First-principles data

* Rb2OsO2F4 (C2/m), +2.25% shear strain between [010] and [100]: HSE06 calculated direct gap Eg,dir 3.180 eV
* rock-salt SnTe (Fm-3m), +2% biaxial strain in the (111) plane, other dimensions held: r2SCAN (remark: doubtful: the gap is so narrow that the bands may be crossed or inverted) calculated direct gap Eg,dir 0.228 eV; vs expt.: unstrained SnTe (Fm-3m): band gap 0.18 eV
* hexagonal gallium(III) sulfide, +1% equibiaxial strain in (0001): GW (G₀W₀@PBEsol) calculated direct gap Eg,dir 3.049 eV; vs expt.: unstrained Ga2S3 (Cc): band gap 2.8 eV
* SrMg2P2 (P-3m1), +1.6% uniaxial strain along [0001]: N12-SX calculated direct gap Eg,dir 2.964 eV, E_strain 1.736 meV atom⁻¹, axial stress under uniaxial loading (tensile positive) 1.583 GPa
* CdMg2S2Se (Cmc21): M06 calculated direct gap Eg,dir 4.105 eV
* lithium tantalum oxide (Li7TaO6) (No. 146), under uniaxial strain of +1.2% in the [0001] direction: r²SCAN50+SOC calculated direct gap Eg,dir 9.709 eV
* cesium palladium hydride (Cs2PdH4) (No. 136), under uniaxial strain of +2.4% in the [001] direction: r2SCAN calculated direct gap Eg,dir 3.161 eV
* ordered CdS0.25Se0.75 (No. 160): r2SCAN calculated direct gap Eg,dir 1.064 eV
* strontium calcium oxide (Sr2CaO3) (No. 164), +0.5% equibiaxial strain in (0001): GW (G₀W₀@HSE06) calculated direct gap Eg,dir 5.954 eV
* B2NP (No. 115), under uniaxial strain of +1% in the [001] direction: HSE06 calculated direct gap Eg,dir 1.494 eV
* BaTiAs2O8 (C2/m): PBEsol calculated direct gap Eg,dir 2.570 eV
* BaSr3Ti4O12 (P4/mmm): HSE06 calculated direct gap Eg,dir 3.503 eV; vs expt.: Ba0.25Sr0.75TiO3 (alloy, Pm-3m): band gap 3.4 eV (film, UV-vis spectrophotometry)